Simulation summary

crystal & space group & case & theory & remark & highest zone-center phonon [cm⁻¹] & experiment \\
\hline
LaAlO$_{3}$ (lanthanum aluminium oxide) & Imma & lattice parameters set to YAlO$_{3}$ values & PET-OMAD-S (machine-learned potential) & without LO-TO splitting & 840 & - \\
Zn$_{2}$GeSiAs$_{4}$ & I$\bar{4}$ & - & r²SCAN & without LO-TO splitting & 384 & - \\
CsNbO3 & R3m & - & r²SCAN+D3(BJ) & without LO-TO splitting & 670 & - \\
YPd$_{2}$Al & P6$_{3}$/mmc & - & PET-OMAD-S (machine-learned potential) & without LO-TO splitting & 289 & - \\
LiTcF6 & Fm-3m & - & r²SCAN & without LO-TO splitting & 693 & - \\
Ba2HfS2Se2 & I4/mmm & - & rVV10+SOC & without LO-TO splitting & 340 & - \\
CaHgC$_{4}$N$_{4}$S$_{4}$ & I$\bar{4}$ & - & GGA-PBEsol & without LO-TO splitting & 2122 & - \\
AgCuAsO$_{4}$ & I$\bar{4}$ & - & GGA-PBEsol & without LO-TO splitting & 738 & - \\
SnGe$_{7}$C$_{2}$ & I$\bar{4}$m2 & (100) plane strained biaxially by +1% & r²SCAN & without LO-TO splitting & 507 & - \\
InSbGeTe4 & R3m & -2% biaxial strain in the (0001) plane & rVV10 & without LO-TO splitting & 163 & - \\
K$_{2}$CdSiTe$_{4}$ & I$\bar{4}$2m & strained +3.6% in shear between [110] and [001] & r²SCAN & without LO-TO splitting & 343 & - \\
CuAgGa$_{2}$Br$_{8}$ & C2 & at 6 GPa & r²SCAN+D3(BJ) & without LO-TO splitting & 295 & - \\
4H-stannic sulfide & - & strained +0.75% in shear between [1$\bar{1}$00] and [11$\bar{2}$0] & PET-OMat-S+D3(BJ) (machine-learned potential) & without LO-TO splitting & 358 & unstrained SnS2 (P-3m1): highest zone-centre phonon = 339 cm⁻¹ (single crystal, room-temperature far-infrared reflectivity) \\
Mg2CoSn & P63/mmc & - & MACE-MPA-0 (machine-learned potential) & without LO-TO splitting & 283 & - \\
Hf5Pd & P4/mmm & - & r²SCAN & without LO-TO splitting & 146 & - \\
NiSc$_{2}$O & R3m & - & HSE & without LO-TO splitting & 353 & - \\
ZnPd2Cu & Fm-3m & - & r²SCAN & without LO-TO splitting & 210 & - \\
CaRh$_{3}$InGe & P$\bar{6}$m2 & - & HSE & without LO-TO splitting & 270 & - \\
CaRuNiGa$_{2}$ & I$\bar{4}$m2 & - & HSE & without LO-TO splitting & 294 & - \\
SrAsH & R3m & - & PBEsol+D3 & without LO-TO splitting & 1833 & - \\
α-CdSO4 & Pmn21 & - & GGA-PBEsol & without LO-TO splitting & 1090 & - \\
GaAl$_{4}$P$_{4}$As & R3m & - & PET-OMat-S (machine-learned potential) & without LO-TO splitting & 450 & - \\
MgCd$_{2}$Se$_{3}$ & Cc & - & GGA-PBEsol & without LO-TO splitting & 283 & - \\
Ga$_{2}$AlB$_{3}$N$_{2}$P$_{4}$ & Cm & (001) plane strained biaxially by -0.75% & PET-OMAD-S (machine-learned potential) & without LO-TO splitting & 910 & - \\
Nb$_{5}$Pd & Cmmm & under biaxial strain of +2% in the (010) plane, other dimensions fixed & r²SCAN & without LO-TO splitting & 217 & - \\
Mg$_{2}$Cd$_{3}$S$_{3}$Se$_{2}$ & R3m & - & PET-MAD-S 1.6+D3(BJ) (machine-learned potential) & without LO-TO splitting & 375 & - \\
CaAuCu$_{4}$ & F$\bar{4}$3m & - & PET-MAD-S 1.6 (machine-learned potential) & without LO-TO splitting & 268 & - \\
Y$_{4}$SbS$_{3}$ & Cmmm & - & MACE-MPA-0 (machine-learned potential) & without LO-TO splitting & 271 & - \\
Pb$_{2}$Sn$_{2}$SeTe$_{3}$ & R3m & - & r²SCAN & without LO-TO splitting & 140 & - \\
VPd2Cu & P4/mmm & - & PET-OMAD-S (machine-learned potential) & without LO-TO splitting & 272 & - \\
MoPt$_{8}$ & I4/mmm & - & EAM (force field) & without LO-TO splitting & 170 & - \\
NaCaLaF$_{6}$ & P3 & (0001) plane strained biaxially by -1% & GGA-PBEsol & without LO-TO splitting & 407 & - \\